HfTa5N6 in P-6m2
functional: PET-OMat-S (machine-learned potential)
volume per atom: 11 Å³/atom

rock-salt stannous telluride in Fm-3m, (0001)-plane biaxial strain: +2.25%
functional: r²SCAN
volume per atom: 33 Å³/atom
measured: unstrained SnTe (Fm-3m): volume 31.55 Å³/atom (diffraction)

CsNaOs4O12 in I-4m2
functional: PBEsol
volume per atom: 14 Å³/atom

Sb2Se2Te in R3m, -2% biaxial strain in the (0001) plane
functional: PET-OMat-S+D3(BJ) (machine-learned potential)
volume per atom: 28 Å³/atom
measured: unstrained Sb2Se2Te (R3m): volume 28.79 Å³/atom (diffraction)